Calculated properties

We ran r2SCAN meta-GGA on LaTbNi4Sb4 (lanthanum terbium nickel antimonide) [P4mm, #99] and found that its V/N is 20 A^3/atom.
When Sr2InTaO6 (strontium indium tantalum oxide) [R-3, #148] is calculated with r2SCANh, the V/N is 13 A^3/atom. When Sr2InTaO6 (C2/m) is measured, the volume is 13.61 Å³/atom (diffraction).
When spinel In2CdO4 [Fd-3m, #227] is calculated with r2SCAN+rVV10, the V/N is 14 A^3/atom. Measurements on In2CdO4 (Fd-3m) find a volume of 13.75 Å³/atom (diffraction).
When Cs2GeCl6 [Fm-3m] is calculated with HSEsol, the V/N is 30 A^3/atom. As measured, it has a volume of 29.56 Å³/atom (diffraction).
We ran r2SCAN+D4 on Si2NCl7 [P1, #1] and found that its V/N is 29 A^3/atom.
We ran DFT (PBE) on Li2MgSi (lithium magnesium silicide) [F-43m, #216] and found that its V/N is 16 A^3/atom.
We ran r2SCAN+U on KLiWCl6 (potassium lithium tungsten chloride) [Pmmm, #47] and found that its V/N is 28 A^3/atom.
We ran r2SCAN+rVV10 on GeH4 [R-3m, #166] and found that its V/N is 9 A^3/atom.
We ran r2SCAN+U on Sr2NiTaO6 (strontium nickel tantalum oxide) [I4/m, #87] and found that its V/N is 12 A^3/atom.
We ran r2SCAN meta-GGA on Fe8Ba3Ge3As5 [Amm2, #38] and found that its V/N is 22 A^3/atom.
When PmMg12Bi9 [Immm] is calculated with r2SCAN meta-GGA, the V/N is 32 A^3/atom.
We ran r2SCAN meta-GGA on BaN2H4 [I4mm, #107] and found that its V/N is 12 A^3/atom.
We ran DFT (PBE) on Gd2NaO2F3 [R3m, #160] and found that its V/N is 15 A^3/atom.
When Mg2Mn3O8 (magnesium manganese oxide) [R-3m, #166] is calculated with r2SCAN+U, the V/N is 11 A^3/atom.
We ran r2SCAN meta-GGA on Cs2IrO3 (cesium iridium oxide) [Immm, #71] and found that its V/N is 22 A^3/atom.
We ran r2SCAN+U on CsK2FeO4 (cesium potassium iron oxide) [I-42m, #121] and found that its V/N is 20 A^3/atom.
When RhTeCl [P-3m1, #164] is calculated with r2SCAN+rVV10, the V/N is 23 A^3/atom.
When CdSnAs2 (cadmium tin arsenide) [Pna21, #33] is calculated with DFT (PBE), the V/N is 29 A^3/atom.
When Ti3O5 (titanium oxide) [Cmcm, #63] is calculated with r2SCAN meta-GGA, the V/N is 12 A^3/atom. Experiment gives it a volume of 10.77 Å³/atom (diffraction).
When Cs2ReI6 (cesium rhenium iodide) [Fm-3m, #225] is calculated with r2SCAN+rVV10, the V/N is 41 A^3/atom.
We ran r2SCAN meta-GGA on elpasolite YbNaCs2Br6 and found that its V/N is 36 A^3/atom.
We ran r2SCAN+rVV10 on Bi2O3 (bismuth oxide) [P213, #198] and found that its V/N is 18 A^3/atom. In the lab, Bi2O3 (P-421c) shows a volume of 16.91 Å³/atom (diffraction).
When Na2CaZnAs2 (sodium calcium zinc arsenide) [Pmc21, #26] is calculated with r2SCAN meta-GGA, the V/N is 22 A^3/atom.
We ran r2SCAN+rVV10 on TlHgCl2 (thallium mercury chloride) [I4/mmm, #139] and found that its V/N is 28 A^3/atom.
When TaOsSi (tantalum osmium silicide) [Ima2, #46] is calculated with DFT (PBE), the V/N is 15 A^3/atom.
We ran r2SCAN meta-GGA on Na3Lu4Ti2O8 (sodium lutetium titanium oxide) [R-3m, #166] and found that its V/N is 13 A^3/atom.
When intermetallic Sr4CaPtCd2 [Fmmm, #69] is calculated with r2SCAN meta-GGA, the V/N is 35 A^3/atom.
We ran r2SCAN meta-GGA on CsCdH3 (cesium cadmium hydride) [Pnma, #62] and found that its V/N is 22 A^3/atom.
When PbGe7Te8 [R3m, #160] is calculated with r2SCAN+rVV10, the V/N is 28 A^3/atom.
When LiI (lithium iodide) [I-43m, #217] is calculated with DFT (PBE), the V/N is 42 A^3/atom. In the lab, LiI (Fm-3m) shows a volume of 27.00 Å³/atom (diffraction).
We ran r2SCAN+rVV10 on CsRbTe3 (cesium rubidium telluride) [Cmc21, #36] and found that its V/N is 43 A^3/atom.
When ScRhIrSi2 (scandium rhodium iridium silicide) [P4/nmm, #129] is calculated with r2SCAN meta-GGA, the V/N is 16 A^3/atom.